Simulation summary

When Ti3VC4 (Pm-3m) is calculated with SevenNet-0 (machine-learned potential), the polycrystalline longitudinal elastic wave velocity vl is 10.06 km/s, the polycrystalline transverse sound velocity is 5.430 km/s and the elastic-constant Debye temperature TD is 840.7 K. When CuAl2-type Ta2Ni is calculated with PBEsol, the mean density of states in a window of roughly ±0.2 eV centred on EF is 0.973 states/eV per atom. We ran PBEsol on BaSiO3 (Amm2) (+1% biaxial strain in the (001) plane) and found that its unit cell dimension a is 3.224 Å, its lattice parameter b is 6.397 Å, its cell length c is 6.464 Å, its crystallographic density Dx is 5.317 g/cm3, its average nearest-neighbor distance is 1.870 Å and its minimum first-shell distance around O is 1.621 Å. Experimentally, unstrained BaSiO3 (P212121) has a density of 4.4 g/cm³ (given as specific gravity). We ran HSE06@PBE on lanthanum lutetium oxide (LaLuO3) (P3m1) and found that its calculated energy gap is 5.98 eV. Experiment gives LaLuO3 (Pnma) an optical gap of 5.6 eV (at an unstated temperature, on a single crystal). When schuetteite (Hg3SO6) (P3121) ((0001)-plane biaxial strain: +1.2%) is calculated with HSE06@PBE, the calculated energy gap is 1.92 eV. We ran SCAN on zirconium mononitride (ZrN) (P63/mmc) ((11-20)-plane biaxial strain: -1%) and found that its volume is 11.9 A^3/atom. Measurements on unstrained ZrN (Fm-3m) find a volume of 11.99 Å³/atom (diffraction). When HfMoN2 (P-6m2) is calculated with WC, the mean density of states in a window of roughly ±0.2 eV centred on EF is 0.631 states/eV per atom and the average Fermi velocity is 2.843 10⁵ m/s. When Co3NiSi8 (Pmmm) is calculated with PBEsol, the volume is 12.6 A^3/atom.